Simulation summary

According to r²SCAN, Na2Al2Sb2O7 [P-3] has a ρ_calc of 3.90 g/cc, an energy above the convex hull of competing phases of -4 meV/atom and a crystal binding energy relative to isolated atoms of 4.93 eV per atom. At the HSE06 level, LaInO3 [R3c] shows a computed min. direct gap of 4.37 eV. At the r2SCAN+rVV10 level, SrBiO2I [C2/m] shows a mean atomic volume of 23 Å³ per atom. In the lab, SrBiO2I (Cmcm) shows a volume of 22.80 Å³/atom (diffraction). At the r²SCAN level, MnP2 [Pnnm] shows a mean atomic volume of 14 Å³ per atom. According to PBE, BaSrAuSb [F-43m] has a computed bandgap energy of 0.6 eV. According to HSE06, Cu2TiO3 [C2/m] has a mean atomic volume of 12 Å³ per atom. At the r²SCAN level, CsFe2O4 [I-4] shows a mean atomic volume of 19 Å³ per atom. At the r2SCAN+rVV10 level, CsCoCrSe3 [Cmcm] shows a computed bandgap energy of 0.0 eV. According to r²SCAN, Tl3AlF6 [Fm-3m] has a ρ_calc of 7.21 g/cc, an energy above the convex hull of competing phases of 17 meV/atom and a crystal binding energy relative to isolated atoms of 4.22 eV per atom. According to r²SCAN, ThGe2 [I41/amd] has a mean atomic volume of 23 Å³ per atom. According to PBE, CoCrO4 [Cmcm] has a mean atomic volume of 12 Å³ per atom. Experimentally, CoCrO4 (Cmcm) has a volume of 11.92 Å³/atom (diffraction). At the r2SCAN+U level, MnTiCl5 [I41/a] shows a ρ_calc of 2.61 g/cc and an energy above the convex hull of competing phases of 13 meV/atom. According to r²SCAN, Sr2(CO3)(SO3) [Pm] has a magnetic moment per atom of 0.0 Bohr magnetons per atom. At the PBE level, Lu4(CN2)3Cl6 [P1] shows a magnetic moment per atom of 0.0 Bohr magnetons per atom. According to r²SCAN, LuZnON [P3m1] has a computed bandgap energy of 2.2 eV. At the r²SCAN level, CuCo3PtCrS8 [Cm] shows a maximum on-site magnetic moment of 2.59 μB, a saturation magnetic polarisation J_s of 0.00 T and an energy by which FM order is favored over the best competing order of -44 meV per magnetic atom.